Calculated properties

tetragonal Na2CdPbO4 in I-4m2, at a pressure of 3 GPa / PBEsol / lattice constant a: 4.610 Å / lattice constant c: 9.460 Å / density: 7.098 g/cm³ / mean distance to the nearest neighbour: 2.215 Å / mean distance from the Pb site to its 6 nearest neighbours: 2.233 Å
orthorhombic MoCr3 in Cmmm, under uniaxial strain of +1% in the [010] direction / PBEsol / lattice constant a: 2.914 Å / lattice constant b: 4.195 Å / lattice constant c: 8.081 Å / density: 8.470 g/cm³ / mean distance to the nearest neighbour: 2.433 Å / shortest distance from Cr to its first shell of neighbours: 2.393 Å
monoclinic Ta2Cl in C2/m / r2SCAN / lattice constant a: 4.980 Å / lattice constant b: 3.365 Å / lattice constant c: 6.435 Å / density: 12.27 g/cm³ / mean distance to the nearest neighbour: 2.608 Å / β of the conventional cell: 94.15 °
rhombohedral ordered CoGe0.25Si0.75 in R3 / PBE / lattice constant a: 6.322 Å / lattice constant c: 7.803 Å / density: 7.241 g/cm³ / mean distance to the nearest neighbour: 2.332 Å / shortest distance from Si to its first shell of neighbours: 2.319 Å / longest distance from Si to its first shell of neighbours: 2.800 Å
orthorhombic InAuO in Cmme, at a pressure of 1.5 GPa / PBE / lattice constant a: 6.339 Å / lattice constant b: 8.493 Å / lattice constant c: 4.626 Å / density: 8.742 g/cm³ / mean distance to the nearest neighbour: 2.142 Å / shortest distance from In to its first shell of neighbours: 2.366 Å
chalcopyrite copper gallium selenide, (001) in-plane biaxial strain of +1.5% / PBE / lattice constant a: 5.757 Å / lattice constant c: 11.07 Å / density: 5.272 g/cm³ / mean distance to the nearest neighbour: 2.453 Å / shortest distance from Ga to its first shell of neighbours: 2.479 Å / longest distance from Ga to its first shell of neighbours: 2.479 Å [observed: unstrained CuGaSe2 (I-42d): a = 5.618 Å; unstrained CuGaSe2 (chalcopyrite, I-42d): density 5.56 g/cm³]
rhombohedral Al2RuFeO6 in R3, (0001) in-plane biaxial strain of +0.75% / PBEsol (remark: doubtful) / lattice constant a: 4.969 Å / lattice constant c: 13.24 Å / density: 5.400 g/cm³ / mean distance to the nearest neighbour: 1.900 Å / shortest distance from O to its first shell of neighbours: 1.862 Å / longest distance from O to its first shell of neighbours: 2.099 Å
Y3GaN4 in Pm-3m / PBEsol / lattice constant a: 4.761 Å / density: 6.039 g/cm³ / mean distance to the nearest neighbour: 2.380 Å
Sr2CaWO6 in Fm-3m / PBEsol / lattice constant a: 8.219 Å / density: 5.924 g/cm³ / mean distance to the nearest neighbour: 2.138 Å / shortest distance from Sr to its first shell of neighbours: 2.910 Å / longest distance from Sr to its first shell of neighbours: 2.910 Å
tetragonal Ba2TiSnO6 in P4/mmm, (001) in-plane biaxial strain of +1% / PBEsol / lattice constant a: 4.108 Å / lattice constant c: 8.046 Å / density: 6.570 g/cm³ / mean distance to the nearest neighbour: 2.174 Å / shortest distance from Ti to its first shell of neighbours: 1.935 Å / longest distance from Ti to its first shell of neighbours: 2.054 Å
rhombohedral AgGaOS in R3m / LDA / lattice constant a: 3.225 Å / lattice constant c: 18.16 Å / density: 6.873 g/cm³ / mean distance to the nearest neighbour: 2.278 Å
cubic TiCo in Pm-3m / PBEsol (remark: doubtful) / lattice constant a: 2.930 Å / density: 7.050 g/cm³ / mean distance to the nearest neighbour: 2.537 Å [observed: a = 2.986 Å (powder, X-ray diffraction)]
hexagonal HoV4B in P6/mmm / PBE / lattice constant a: 5.437 Å / lattice constant c: 7.035 Å
cubic ordered Cs0.25K0.75Cl in Pm-3m / PBE / lattice constant a: 6.615 Å / density: 2.249 g/cm³ / mean distance to the nearest neighbour: 3.308 Å / shortest distance from Cl to its first shell of neighbours: 3.308 Å / longest distance from Cl to its first shell of neighbours: 3.308 Å
Fe3Ni5 in Pmm2, -1% biaxial strain in the (001) plane / PBE / lattice constant a: 2.483 Å / lattice constant b: 6.982 Å / lattice constant c: 5.114 Å / density: 8.634 g/cm³ / mean distance to the nearest neighbour: 2.474 Å / shortest distance from Ni to its first shell of neighbours: 2.461 Å
tetragonal Au2WS4 in P-42m, under uniaxial strain of +1.5% in the [110] direction / PBE+D3(BJ) / lattice constant a: 5.729 Å / lattice constant c: 5.143 Å / density: 6.948 g/cm³ / mean distance to the nearest neighbour: 2.328 Å / shortest distance from W to its first shell of neighbours: 2.270 Å / longest distance from W to its first shell of neighbours: 2.271 Å
tetragonal YSc2InN4 in I-4m2, (001) in-plane biaxial strain of +1.5% / PBEsol / lattice constant a: 4.698 Å / lattice constant c: 9.153 Å / density: 5.749 g/cm³ / mean distance to the nearest neighbour: 2.237 Å / shortest distance from N to its first shell of neighbours: 2.190 Å / longest distance from N to its first shell of neighbours: 2.387 Å
cubic CsMoH3 in Pm-3m / PBEsol / lattice constant a: 4.105 Å
triclinic In2Ga5As7 in P1, (100) in-plane biaxial strain of -1.2% / r2SCAN / lattice constant a: 4.045 Å / lattice constant b: 9.219 Å / lattice constant c: 9.906 Å / density: 5.473 g/cm³ / mean distance to the nearest neighbour: 2.463 Å / shortest distance from As to its first shell of neighbours: 2.424 Å
tetragonal Cs2NiO2 in I4/mmm, (001) in-plane biaxial strain of -1.6% / PBEsol / lattice constant a: 4.283 Å / lattice constant c: 13.56 Å / density: 4.760 g/cm³ / mean distance to the nearest neighbour: 2.229 Å / shortest distance from Cs to its first shell of neighbours: 3.048 Å / longest distance from Cs to its first shell of neighbours: 3.070 Å [observed: unstrained Cs2NiO2 (I4/mmm): a = 4.407, c = 13.561 Å (298 K, powder X-ray diffraction)]
β-GaSe in P63/mmc, at 1.5 GPa / PBE+D3(BJ) / lattice constant a: 3.735 Å / lattice constant c: 15.55 Å / density: 5.258 g/cm³ / mean distance to the nearest neighbour: 2.444 Å / shortest distance from Ga to its first shell of neighbours: 2.426 Å / longest distance from Ga to its first shell of neighbours: 2.461 Å [observed: GaSe (hexagonal, P63/mmc) at ambient pressure: density 5.03 g/cm³; GaSe (β (GaS type), P63/mmc) at ambient pressure: a = 3.759 Å (β assignment uncertain)]
monoclinic Pt3NiSi4 in Pm, (001) in-plane biaxial strain of +2% / PBEsol / lattice constant a: 5.571 Å / lattice constant b: 3.597 Å / lattice constant c: 5.763 Å / density: 10.88 g/cm³ / mean distance to the nearest neighbour: 2.375 Å / shortest distance from Ni to its first shell of neighbours: 2.347 Å
Fe3Co2Ni in P2/m / PBE / lattice constant a: 6.253 Å / lattice constant b: 2.830 Å / lattice constant c: 8.061 Å / density: 8.291 g/cm³ / mean distance to the nearest neighbour: 2.444 Å / β of the conventional cell: 104.9 °
SnSi2CGe2 in Imm2, +2.4% biaxial strain in the (001) plane / PBEsol / lattice constant a: 3.703 Å / lattice constant b: 3.929 Å / lattice constant c: 16.09 Å / density: 4.713 g/cm³ / mean distance to the nearest neighbour: 2.249 Å / shortest distance from Si to its first shell of neighbours: 2.057 Å
AuAg12In3 in Pmmm / r2SCAN / lattice constant a: 4.175 Å / lattice constant b: 5.913 Å / lattice constant c: 11.75 Å / density: 10.51 g/cm³ / mean distance to the nearest neighbour: 2.919 Å / shortest distance from Ag to its first shell of neighbours: 2.884 Å
triclinic La4TiV2O12 in P1 / PBE+U / lattice constant a: 5.571 Å / lattice constant b: 5.597 Å / lattice constant c: 9.325 Å
rhombohedral FeB5Si4 in R3m / PBE / lattice constant a: 3.199 Å / lattice constant c: 38.51 Å
Li2CaTa2O7 in I4/mmm / r2SCAN / lattice constant a: 3.929 Å / lattice constant c: 18.16 Å / density: 6.255 g/cm³ / mean distance to the nearest neighbour: 2.026 Å
trigonal Ga3Al3N5P in P3m1, under uniaxial strain of +1% in the [1-100] direction / PBE / lattice constant a: 3.289 Å / lattice constant c: 16.15 Å / density: 4.319 g/cm³ / mean distance to the nearest neighbour: 1.977 Å / shortest distance from P to its first shell of neighbours: 2.224 Å / longest distance from P to its first shell of neighbours: 2.390 Å
orthorhombic HfSnO4 in Pmmn, at a pressure of 8 GPa / PBEsol / lattice constant a: 3.504 Å / lattice constant b: 3.545 Å / lattice constant c: 10.34 Å / density: 9.343 g/cm³ / mean distance to the nearest neighbour: 2.032 Å / mean distance from the Sn site to its 8 nearest neighbours: 2.206 Å
wurtzite aluminium phosphide, at a pressure of 8 GPa / PBEsol / lattice constant a: 3.761 Å / lattice constant c: 6.180 Å / density: 2.543 g/cm³ / mean distance to the nearest neighbour: 2.306 Å / shortest distance from Al to its first shell of neighbours: 2.306 Å / longest distance from Al to its first shell of neighbours: 2.314 Å [observed: AlP (cubic, F-43m) at ambient pressure: density 2.4 g/cm³ (300 K)]
monoclinic vanadium dichloride in C2/m, (001) in-plane biaxial strain of +0.75% / PBE+D3(BJ) / lattice constant a: 5.873 Å / lattice constant b: 3.609 Å / lattice constant c: 5.759 Å / density: 3.317 g/cm³ / mean distance to the nearest neighbour: 2.452 Å / shortest distance from V to its first shell of neighbours: 2.452 Å [observed: unstrained VCl2 (P-3m1): density 3.09 g/cm³ (293 K)]